First-principles data

| Formula | Symmetry | Case | experiment | Functional | Remark | Result |
|---|---|---|---|---|---|---|
| HfMoSi | Pnma, No. 62 | - | - | GGA-PBE | - | density of states within about 0.4 eV of the Fermi level 0.431 states/eV per atom |
| PbSnO2 | P21/m, No. 11 | - | - | GLLB-SC | - | calculated band gap 1.54 eV |
| RuCoNi2 | Cm, No. 8 | - | - | GGA-PBEsol | - | volume 11.3 Å³ per atom |
| HfZrZn(110) | I4mm, No. 107 | slab thickness = 11.4 Å | - | GGA-PBEsol | - | work function 4.24 eV |
| CdI2-type HfSe2 | - | sheet, 1 layer thick | bulk HfSe2 (1T, P-3m1): smallest direct gap 2.02 eV (reflectivity) | HSE06@PBE | - | calculated smallest direct gap 2.447 eV |
| SrPbCl4 | - | (11-20) film, ~8 Å thick ({110} of the parent cubic lattice), outermost Pb replaced by Hg | - | r²SCAN | - | calculated smallest direct gap 2.745 eV |
| Ga2PAs(11-20) | P3m1, No. 156 | slab thickness = 3.9 Å | GaP0.5As0.5 (alloy, F-43m): smallest direct gap 2.04 eV (polycrystal, 1e+17 carriers per cm³, 300 K, electroreflectance) | HSE06@PBE | - | calculated smallest direct gap 2.583 eV |
| CdMg3O4(010) | Cm, No. 8 | slab thickness = 6.7 Å | - | GGA-PBE | - | ionization potential 5.66 eV |
| 4H-SiC | - | B substituting for C (site 1 of 2), site fraction 1/16 | - | SevenNet-0 (machine-learned potential) | - | substitution energy 1.61 eV |
| TaNbC2 | R-3m, No. 166 | neutral N in an interstitial position, 32-atom supercell, elemental reference states | - | PET-OMat-S (machine-learned potential) | - | formation energy 3.63 eV |
| Hf2ZrS5Se | P3m1, No. 156 | Cl substituting for S (site 4 of 5), site fraction 1/20 | - | PBE+D3(BJ) | doubtful | net spin moment of the cell 0.083 μB; largest spin moment on one atom 0.013 μB |
| HfZrO4(100) | Pmmn, No. 59 | slab thickness = 5.4 Å | - | HSE06@PBE | - | calculated smallest direct gap 4.414 eV |
| Ti6InGa | P-6m2, No. 187 | - | - | GGA-PBE | - | density of states within about 0.4 eV of the Fermi level 1.105 states/eV per atom |
| Sc3InN4 | I4/mmm, No. 139 | Sn substituting for In, site fraction 1/4 | - | LDA | doubtful: it includes the strain energy of another functional's geometry | substitution energy 0.57 eV |
| ZnHg3Te4 | P-43m | - | - | RPBE | - | energy of mixing from HgTe and ZnTe in the F-43m structure 4.552 meV/atom |
| CuInSSe(11-20) | R3m, No. 160 | slab thickness = 6.0 Å | - | PET-OMAD-S (machine-learned potential) | - | surface energy 0.37 J/m² |
| PbBr2 | Cmce | sheet, 1 layer | - | LAK | - | electron affinity 3.98 eV |
| CuPt-ordered InGaSb2 | - | - | - | GGA-PBE | - | formation energy -0.12 eV per atom |
| InGa3O6 | Cm | N substituting for O (site 6 of 6), 1 in 18 | (In0.25Ga0.75)2O3 (alloy): band gap 4.55 eV (PLD film) | HSE06@PBE | - | calculated widest gap near the Fermi level 3.301 eV; calculated gap between filled and empty levels 3.301 eV; net spin moment of the cell 1 μB; largest spin moment on one atom 0.307 μB |
| Zr4CN3 | C2/m | (010) surface, 8.1 Å film | - | GGA-PBE | doubtful: it includes the strain energy of another functional's geometry | surface energy 2.90 J/m² |
| 4H-ZnSe(10-10) | P63mc, No. 186 | slab thickness = 10.4 Å | ZnSe (F-43m): electron affinity 4.09 eV (approximate value) | HSE06@PBE | - | electron affinity 3.82 eV |
| InGa3AlAs5 | Cm, No. 8 | Sn substituting for Ga (site 2 of 3), site fraction 1/9 | - | GGA-PBE | - | lattice constant a 7.238 Å; lattice constant b 4.174 Å; lattice constant c 17.04 Å; mean distance from the doped site to its 4 nearest neighbours 2.690 Å; change in volume per atom 2.677 % |
| CuSi2P3 | P3m1, No. 156 | - | - | GGA-PBEsol | - | density of states within about 0.4 eV of the Fermi level 0.366 states/eV per atom |
| TaSiC2 | R3m | (11-20) surface, 9.6 Å film | - | LDA | - | density of states within about 0.2 eV of the Fermi level 0.269 states/eV per atom |
| Li4ZrTiSi2O10 | P4mm | - | - | revTPSS | doubtful: it includes the strain energy of another functional's geometry | energy of mixing from Li2TiSiO5 and Li2ZrSiO5 in the P4/nmm structure 7.262 meV/atom |
| FeW7Ni2 | Amm2, No. 38 | - | - | PET-OMat-S (machine-learned potential) | - | formation energy 0.12 eV per atom |
| V2TaNbO8 | C222 | - | - | GGA-PBEsol | - | density of states within about 0.4 eV of the Fermi level 0.521 states/eV per atom; spin polarisation near the Fermi level 89.52 %; largest spin moment on one atom 1.707 μB; energy of mixing from VNbO4 and VTaO4 in the I-4m2 structure 1.222 meV/atom |
| Ta2W2Se7Te | P1 | I substituting for Se (site 6 of 7), 1 in 14 | - | r2SCAN+D3(BJ) | - | substitution energy 0.29 eV |
| Al2PAs | Cm, No. 8 | neutral P vacancy (site 3 of 3), 36-atom supercell, elemental reference states | - | WC | doubtful: it includes the strain energy of another functional's geometry | formation energy 3.91 eV |
| Co3Pt2Ni3 | P-4m2, No. 115 | Cu substituting for Ni (next to 4 Co, 4 Ni and 4 Pt), doped with 8.33% copper and biaxially strained by +0.8% in the (001) plane | - | LDA | - | density of states within about 0.4 eV of the Fermi level 1.315 states/eV per atom; spin polarisation near the Fermi level -41.90 %; net spin moment of the cell 28.11 μB; largest spin moment on one atom 1.632 μB |
| MoWO6 | P4mm, No. 99 | P substituting for O (next to 1 W), doped with 16.7% phosphorus and biaxially strained by +1.5% in the (001) plane | - | GGA-PBEsol | - | calculated gap between filled and empty levels 0.000 eV |
| Pd(111) | Fm-3m, No. 225 | slab thickness = 17.9 Å | work function 5.55 eV ((111) face) | GGA-PBEsol | - | work function 5.40 eV |